Calculated properties

F6 K1 Li1 Zr1 (P312, trigonal) / PBEsol / lowest optical phonon at the zone centre (negative if imaginary): 84.83 cm⁻¹ / mean electronic relative permittivity: 2.022 / long-wavelength refractive index (mean over directions): 1.422 / birefringence (extraordinary less ordinary index): -0.033
Al2CO (R-3m), +3% biaxial strain in the (11-20) plane / HSE06 / lowest optical phonon at the zone centre (negative if imaginary): 133.4 cm⁻¹
Cd4 Sc1 Zr3 (I4mm, tetragonal) / PBEsol / lowest optical phonon at the zone centre (negative if imaginary): 86.03 cm⁻¹
Cd1 Hg1 Te3 Zn1 (Pmm2, orthorhombic) / r2SCAN / lowest optical phonon at the zone centre (negative if imaginary): 21.54 cm⁻¹ / mean lattice thermal conductivity at 300 K: 1.509 W/(m K) / mean lattice thermal conductivity at 300 K with a single isotope of each element: 1.518 W/(m K)
Sr3In4 (Immm) / WC (remark: doubtful: it relaxed to a cell whose proportions differ from the given one's by over 8%) / lowest optical phonon at the zone centre (negative if imaginary): 37.78 cm⁻¹
Ga1 In1 Y1 Zr1 (P4mm, tetragonal) / SevenNet-l3i5 (machine-learned potential) / lowest optical phonon at the zone centre (negative if imaginary): 82.47 cm⁻¹
Ge1 Pd1 Si1 Ti1 (Pmn2_1, orthorhombic) / HSE06 / lowest optical phonon at the zone centre (negative if imaginary): 103.4 cm⁻¹
TaNb2N (C2/m) / HSE06 / lowest optical phonon at the zone centre (negative if imaginary): 132.6 cm⁻¹
O1 Pb1 S1 (P2_12_12, orthorhombic) / r²SCAN+rVV10 / lowest optical phonon at the zone centre (negative if imaginary): 22.87 cm⁻¹
NiAs-type BaO (P63/mmc), +1% biaxial strain in the (10-10) plane / PBEsol / lowest optical phonon at the zone centre (negative if imaginary): 79.01 cm⁻¹ / mean lattice thermal conductivity at 300 K: 3.585 W/(m K) / lattice thermal conductivity across the c axis at 300 K: 3.364 W/(m K) / lattice thermal conductivity along the c axis at 300 K: 4.026 W/(m K) / mean lattice thermal conductivity at 300 K with a single isotope of each element: 3.591 W/(m K) [measured: unstrained BaO (Fm-3m): thermal conductivity 3 W/(m K) (300 K, experimental value quoted from Landolt-Börnstein), thermal conductivity 2.3 W/(m K) (300 K), thermal conductivity 3 W/(m K) (ceramic, 298 K)]
Mg7In (Fm-3m) / SOGGA / lowest optical phonon at the zone centre (negative if imaginary): 90.26 cm⁻¹
PtNi2Ge3 (P4/mmm) / LDA / lowest optical phonon at the zone centre (negative if imaginary): 37.84 cm⁻¹
CuCd2GaSe4 (I-4) / LDA / lowest optical phonon at the zone centre (negative if imaginary): 48.80 cm⁻¹
Sb1 Sr1 Ti1 (I4/mmm, tetragonal), biaxially strained by +0.5% in the (110) plane / MACE-MPA-0 (machine-learned potential) / lowest optical phonon at the zone centre (negative if imaginary): 72.23 cm⁻¹
I1 O6 Sr2 Tl1 (R3, rhombohedral) / r2SCAN / lowest optical phonon at the zone centre (negative if imaginary): 59.03 cm⁻¹ / mean electronic relative permittivity: 3.756 / long-wavelength refractive index (mean over directions): 1.938 / birefringence (extraordinary less ordinary index): -0.035
PbSiC (Cm) / r2SCAN / lowest optical phonon at the zone centre (negative if imaginary): -50.18 cm⁻¹
Au2 In2 Sb1 (P-3m1, trigonal), under uniaxial strain of -3% in the [11-20] direction / PET-OMAD-S (machine-learned potential) / lowest optical phonon at the zone centre (negative if imaginary): 51.18 cm⁻¹
NbIr (P4/mmm), -1.5% uniaxial strain along [100] / r2SCAN / lowest optical phonon at the zone centre (negative if imaginary): 148.9 cm⁻¹
ordered In0.75Al0.25P0.75Sb0.25 (R3m, rhombohedral), strained +3.38% in shear between [0001] and [11-20] / PBEsol / lowest optical phonon at the zone centre (negative if imaginary): 30.78 cm⁻¹
Au3 S2 Te2 V1 (Cmm2, orthorhombic) / PET-MAD-S 1.6 (machine-learned potential) / lowest optical phonon at the zone centre (negative if imaginary): 28.53 cm⁻¹ / mean lattice thermal conductivity at 300 K: 0.717 W/(m K) / mean lattice thermal conductivity at 300 K with a single isotope of each element: 0.718 W/(m K)
ordered Cs0.75Rb1.25S (Pm, monoclinic) / r2SCAN / lowest optical phonon at the zone centre (negative if imaginary): 27.35 cm⁻¹
ordered Mg0.5Hg0.5S0.75Se0.25 (R3m, rhombohedral), biaxially strained by -2% in the (11-20) plane / r2SCAN / lowest optical phonon at the zone centre (negative if imaginary): 18.62 cm⁻¹
Ta2NbMoC3 (R3m) / SevenNet-l3i5 (machine-learned potential) / lowest optical phonon at the zone centre (negative if imaginary): 69.02 cm⁻¹
Al1 Mg3 Pd4 (I4/mmm, tetragonal) / PET-OMat-S (machine-learned potential) / lowest optical phonon at the zone centre (negative if imaginary): 96.15 cm⁻¹